DFT results

Compound & Theory & Calculated min. direct gap [eV] & experiment \\
\hline
half-Heusler TaPtGa & B1WC & 1.785 & - \\
β-trilithium antimonide & DFT (PBEsol) & 2.428 & Li3Sb (Fm-3m): smallest direct gap 3.1 eV (film, optical) \\